DFT results

ordered InSb$_{0.25}$As$_{0.75}$ (P-43m) was studied in GFN1-xTB (tight binding), where its volume equals 29.7 Å³/atom. VMo2N3 (P-6m2) (on the lattice of TiMo2N3) was studied in DFT-PBE, where its density of states within about 0.4 eV of the Fermi level equals 0.515 states/eV per atom. niobium ruthenium oxide (NbRu$_3$O$_8$) (R-3) (-1.2% strain applied along the [1-100] axis) was studied in DFT-PBE, where its density of states within about 0.4 eV of the Fermi level equals 0.675 states/eV per atom, its energy relative to the unstrained cell equals 1.506 meV/atom and its uniaxial stress, positive in tension equals -3.719 GPa. Experimentally, BaMnO3 (P63/mmc) has an ordered moment of 1.31 μB (for Mn, 1.7 K, neutron powder diffraction). 2H-barium manganite (P6$_3$/mmc) was studied in PBEsol+U (remark: not the ground state), where its largest spin moment on one atom equals 2.950 μB. As measured, BaZrO3 (Pm-3m) at ambient pressure has a density of 6.26 g/cm³ (pycnometry). BZO (P4mm) (external pressure of 8 GPa) was studied in DFT-PBEsol, where its lattice constant a equals 4.129 Å, its lattice constant c equals 4.129 Å, its density equals 6.524 g/cm³, its mean distance to the nearest neighbour equals 2.235 Å and its mean distance from the Zr site to its 6 nearest neighbours equals 2.064 Å. Within MS2, MgGeN2 (P3m1) (-0.75% biaxial strain in the (0001) plane) is found to have a volume of 11.9 Å³/atom. Within DFT (r2SCAN), zirconium vanadium carbide (ZrV$_3$C$_4$) (R-3m) (with the lattice vectors of ZrNb$_3$C$_4$) is found to have a calculated band gap of 0.00 eV. Within DFT-PBEsol, ordered CdSe$_{0.5}$Te$_{0.5}$ (R3m) is found to have a volume of 31.2 Å³/atom. Within PET-OMat-S (machine-learned potential), TiInO3 (R3c) is found to have a volume of 12.0 Å³/atom. Within DFT-PBE, lead niobium oxide (Pb$_4$Nb$_2$O$_9$) (P-3m1) (external pressure of 4 GPa) is found to have a hole mass (harmonic mean over directions) of 1.651 m_e. ordered Cd$_{0.25}$Zn$_{0.75}$O (Cm) (-1% strain applied along the [100] axis) was studied in PET-OMAD-S+D3(BJ) (machine-learned potential), where its energy relative to the unstrained cell equals 0.308 meV/atom and its uniaxial stress, positive in tension equals -0.791 GPa. Within HSE06@PBE, yttrium indium gallium oxide (YInGa$_2$O$_6$) (R3) (biaxially strained by +3% in the (10-10) plane) is found to have a calculated smallest direct gap of 3.476 eV. When ZrO2 (P21/c) is measured, the volume is 11.74 Å³/atom (diffraction). rutile-type ZrO2 (P42/mnm) was studied in WC, where its volume equals 12.8 Å³/atom. Within DFT-PBEsol, zirconium vanadium nitride (ZrV$_3$N$_4$) (Pm-3m) is found to have a volume of 9.4 Å³/atom. TiBiCo2O6 (R3) was studied in DFT-PBEsol, where its density equals 7.346 g/cm³, its mean distance to the nearest neighbour equals 1.964 Å, its lattice constant a equals 5.136 Å, its lattice constant c equals 13.97 Å and its mean distance from the Co site to its 6 nearest neighbours equals 1.994 Å. Within EAM (force field), the Ta-W-Co compound TaW$_2$Co$_2$ (I4/mmm) is found to have a volume of 14.7 Å³/atom. A 2D sheet of zirconium titanium tin selenide (ZrTiSnSe$_6$) (under an in-plane biaxial strain of -1.2%) was studied in DFT-PBEsol, where its electron affinity equals 5.35 eV. Within LAK, Sn2GeSi5 (Cm) is found to have a calculated band gap of 0.22 eV. Within HSE06@PBE, zirconium hafnium oxide (Zr$_2$HfO$_6$) (I4/mmm) (external pressure of 3 GPa) is found to have a calculated band gap of 5.44 eV. In4GaAlAs6 (P3m1) was studied in PET-MAD-S 1.6 (machine-learned potential), where its bulk modulus equals 59 GPa. In experiments on GeSe2 (P21/c), the band gap is 2.5 eV (crystalline). cristobalite-like germanium diselenide (I-42d) was studied in HSE06@PBE, where its calculated smallest direct gap equals 2.303 eV. the Th-Cu compound Th$_2$Cu (I4/mcm) was studied in DFT (r2SCAN) (remark: without LO-TO splitting), where its top optical phonon equals 137 cm-1. magnesium zinc oxide (MgZn$_2$O$_3$) (P3m1) (biaxially strained by -1.5% in the (10-10) plane) was studied in DFT-PBE, where its lattice constant c equals 15.51 Å, its density equals 4.627 g/cm³, its mean distance to the nearest neighbour equals 1.988 Å, its shortest distance from Zn to its first shell of neighbours equals 1.993 Å, its longest distance from Zn to its first shell of neighbours equals 2.012 Å and its strain normal to the (10-10) plane equals 1.547 %. ordered Zr$_{0.25}$Ti$_{0.75}$O$_2$ (P-4m2) (external pressure of 16 GPa) was studied in DFT (r2SCAN) (remark: doubtful), where its hole mass (harmonic mean over directions) equals 1.679 m_e.